stannic sulfide (Fd-3m) / PBEsol / unit cell dimension a 10.35 Å / density 4.376 g/cm^3 / average nearest-neighbour interatomic distance 2.572 Å [experimental value: SnS2 (P-3m1): density = 4.3 g/cm³]
W3ReS4Se4 (P3m1), +1% biaxial strain in the (0001) plane / r2SCAN+D3(BJ) / unit cell dimension a 3.267 Å / c lattice constant 25.19 Å / density 8.430 g/cm^3 / average nearest-neighbour interatomic distance 2.448 Å / d_min(W–first shell) 2.420 Å / maximum first-shell W–neighbour separation r_max 2.532 Å
CdHgTe₂ (P3m1) / PBEsol / unit cell dimension a 4.599 Å / c lattice constant 22.63 Å / density 6.827 g/cm^3 / average nearest-neighbour interatomic distance 2.819 Å
LaAlGe (I41md) / PBE / unit cell dimension a 4.372 Å / c lattice constant 14.86 Å / density 5.579 g/cm^3 / average nearest-neighbour interatomic distance 2.753 Å [experimental value: a = 4.339, c = 14.821 Å (tetragonal, ordered alpha-ThSi2 derivative, single crystal, 300 K, powder XRD)]
Pt₂Si₃C₃Sn₂ (P3m1), -1.2% (11-20) biaxial strain / rVV10 / unit cell dimension a 3.242 Å / c lattice constant 16.61 Å / density 8.122 g/cm^3 / average nearest-neighbour interatomic distance 2.086 Å / d_min(Sn–first shell) 2.141 Å / maximum first-shell Sn–neighbour separation r_max 2.236 Å
MgCoNi (Amm2) / PBE / unit cell dimension a 7.748 Å / cell length b 4.807 Å / c lattice constant 8.480 Å
Ag₂Ni₃NbO₈ (R-3m) / PBE+U / unit cell dimension a 6.259 Å / c lattice constant 15.11 Å
Cs₄IrPtF₁₂ (P-3m1) / PBE / unit cell dimension a 6.349 Å / c lattice constant 10.50 Å / density 5.196 g/cm^3 / average nearest-neighbour interatomic distance 2.246 Å
NiCuIn (P3m1), at 5 GPa / PBEsol / unit cell dimension a 4.225 Å / c lattice constant 10.45 Å / density 9.742 g/cm^3 / average nearest-neighbour interatomic distance 2.533 Å / d_min(Cu–first shell) 2.556 Å / maximum first-shell Cu–neighbour separation r_max 3.048 Å
Lu₂F₃Cl₃ (P-6m2) / PBEsol / unit cell dimension a 4.341 Å / c lattice constant 7.698 Å / density 6.786 g/cm^3
MnZnS2 (Cm), -1.5% biaxial strain in the (010) plane / PBEsol / unit cell dimension a 6.390 Å / cell length b 3.868 Å / c lattice constant 6.569 Å / density 3.984 g/cm^3 / average nearest-neighbour interatomic distance 2.291 Å / d_min(Mn–first shell) 2.282 Å
MgCo₆Si₄Ge₂ (P3m1), -1% (0001) biaxial strain / PBEsol / unit cell dimension a 4.847 Å / c lattice constant 7.497 Å / density 6.918 g/cm^3 / average nearest-neighbour interatomic distance 2.351 Å / d_min(Ge–first shell) 2.364 Å / maximum first-shell Ge–neighbour separation r_max 2.546 Å
FeCo₂Ni₄Au (Pmm2), -2% (100) biaxial strain / PBEsol / unit cell dimension a 3.663 Å / cell length b 3.528 Å / c lattice constant 6.887 Å / density 11.29 g/cm^3 / average nearest-neighbour interatomic distance 2.428 Å / d_min(Ni–first shell) 2.401 Å
Ti2TaVC4 (C2/m), -1.5% biaxial strain in the (001) plane / PBEsol / unit cell dimension a 9.937 Å / cell length b 2.998 Å / c lattice constant 5.300 Å / density 8.021 g/cm^3 / average nearest-neighbour interatomic distance 2.111 Å / d_min(Ti–first shell) 2.112 Å
H2MnO2 (C2/m), -1% uniaxial strain along [100] / rev-vdW-DF2 / unit cell dimension a 5.665 Å / cell length b 3.329 Å / c lattice constant 4.638 Å / density 3.378 g/cm^3 / average nearest-neighbour interatomic distance 1.221 Å / d_min(H–first shell) 0.980 Å [experimental value: unstrained H2MnO2 (pyrochroite, P-3m1): density = 3.258 g/cm³ (291 K, specific gravity)]
SnSiO₄ (P2₁), +0.8% (100) biaxial strain / PBE / unit cell dimension a 7.541 Å / cell length b 7.648 Å / c lattice constant 7.658 Å / density 3.170 g/cm^3 / average nearest-neighbour interatomic distance 1.744 Å / d_min(Si–first shell) 1.628 Å
Al₄Hf₃C₆ (R-3m), -2.25% (0001) biaxial strain / PBEsol / unit cell dimension a 3.227 Å / c lattice constant 49.15 Å / density 8.041 g/cm^3 / average nearest-neighbour interatomic distance 2.081 Å / d_min(Al–first shell) 1.895 Å / maximum first-shell Al–neighbour separation r_max 2.213 Å
gamma-sodium ferrite, initialized in the P41212 phase / PBEsol (remark: not the ground state) / unit cell dimension a 5.550 Å / c lattice constant 7.289 Å / density 3.279 g/cm^3 / average nearest-neighbour interatomic distance 1.975 Å / shortest Fe–X distance (X any atom) 1.872 Å [experimental value: a = 5.631, c = 7.377 Å (γ, 1373 K, neutron powder diffraction); NaFeO2 (phase not stated): density = 4.05 g/cm³]
Cd3STe2 (Cm) / r2SCAN / unit cell dimension a 19.43 Å / cell length b 4.483 Å / c lattice constant 8.987 Å / density 5.448 g/cm^3 / average nearest-neighbour interatomic distance 2.669 Å / conventional-cell β 103.4 degrees
CoFe (Pm-3m), uniaxially strained by +1% along [111] / PBEsol / unit cell dimension a 2.802 Å / density 8.661 g/cm^3 / average nearest-neighbour interatomic distance 2.420 Å / d_min(Co–first shell) 2.420 Å / maximum first-shell Co–neighbour separation r_max 2.447 Å / mean transverse normal strain -0.225 % [experimental value: unstrained CoFe (wairauite, Pm-3m): density = 8.23 g/cm³ (calculated from X-ray cell); unstrained CoFe (CsCl type (B2), Pm-3m): a = 2.855 Å]
InAlN₂ (P3m1) / PBEsol / unit cell dimension a 3.312 Å / c lattice constant 16.30 Å / density 5.461 g/cm^3 / average nearest-neighbour interatomic distance 1.966 Å
Pb₃Sn₂HgS₆ (P4mm), at 0.5 GPa / r2SCAN / unit cell dimension a 4.119 Å / c lattice constant 17.58 Å / density 6.972 g/cm^3 / average nearest-neighbour interatomic distance 2.860 Å / avg. NN distance at the Hg site (2 neighbors) 2.903 Å
EuZnSiSe4 (Ama2), -1% biaxial strain in the (010) plane / LDA / unit cell dimension a 10.32 Å / cell length b 6.138 Å / c lattice constant 10.28 Å / density 5.725 g/cm^3 / average nearest-neighbour interatomic distance 2.416 Å / d_min(Si–first shell) 2.289 Å
SnGe7 (P3m1) / PBE / unit cell dimension a 4.147 Å / c lattice constant 13.65 Å / density 5.120 g/cm^3 / average nearest-neighbour interatomic distance 2.522 Å
In₂AlN₂As (Pm), +0.8% (010) biaxial strain / PBEsol / unit cell dimension a 6.407 Å / cell length b 3.518 Å / c lattice constant 9.103 Å / density 5.830 g/cm^3 / average nearest-neighbour interatomic distance 2.135 Å / d_min(N–first shell) 1.909 Å
InGa₃Se₃S (P3m1), +2.25% (0001) biaxial strain / PBE+D3(BJ) / unit cell dimension a 3.878 Å / c lattice constant 15.70 Å / density 4.815 g/cm^3 / average nearest-neighbour interatomic distance 2.513 Å / d_min(Ga–first shell) 2.435 Å / maximum first-shell Ga–neighbour separation r_max 2.615 Å
PtCu6Al (R-3m) / LDA / unit cell dimension a 4.049 Å / c lattice constant 20.05 Å / density 10.56 g/cm^3 / average nearest-neighbour interatomic distance 2.455 Å
lead zirconium oxide (Amm2) / PBE / unit cell dimension a 4.165 Å / cell length b 5.926 Å / c lattice constant 6.080 Å / density 7.666 g/cm^3 / average nearest-neighbour interatomic distance 2.113 Å / shortest Pb–X distance (X any atom) 2.381 Å [experimental value: a = 4.134, b = 5.89, c = 5.897 Å (diffraction, on the paper's own axes); PbZrO3 (Pbam): density = 8.3 g/cm³]
MgZnGeSiO₆ (R3) / PBE / unit cell dimension a 4.912 Å / c lattice constant 13.90 Å / density 4.914 g/cm^3 / average nearest-neighbour interatomic distance 1.865 Å
monoclinic gadolinium(III) oxide, -1.2% (001) biaxial strain / PBEsol / unit cell dimension a 13.83 Å / cell length b 3.500 Å / c lattice constant 8.747 Å / density 8.645 g/cm^3 / average nearest-neighbour interatomic distance 2.251 Å / d_min(Gd–first shell) 2.200 Å [experimental value: Gd2O3 (C2/m): a = 14.06, b = 3.572, c = 8.75 Å (powder X-ray diffraction, on the paper's own axes); unstrained Gd2O3 (monoclinic, C2/m): density = 8.298 g/cm³]
Pb3S2Se (P-3m1) / PBE / unit cell dimension a 4.297 Å / c lattice constant 10.53 Å / density 7.543 g/cm^3 / average nearest-neighbour interatomic distance 3.025 Å
In₃GaTe₂Se₂ (P3m1), uniaxially strained by -2% along [1-100] / r2SCAN+D3(BJ) / unit cell dimension a 4.052 Å / c lattice constant 34.54 Å / density 5.524 g/cm^3 / average nearest-neighbour interatomic distance 2.666 Å / d_min(In–first shell) 2.600 Å / maximum first-shell In–neighbour separation r_max 2.797 Å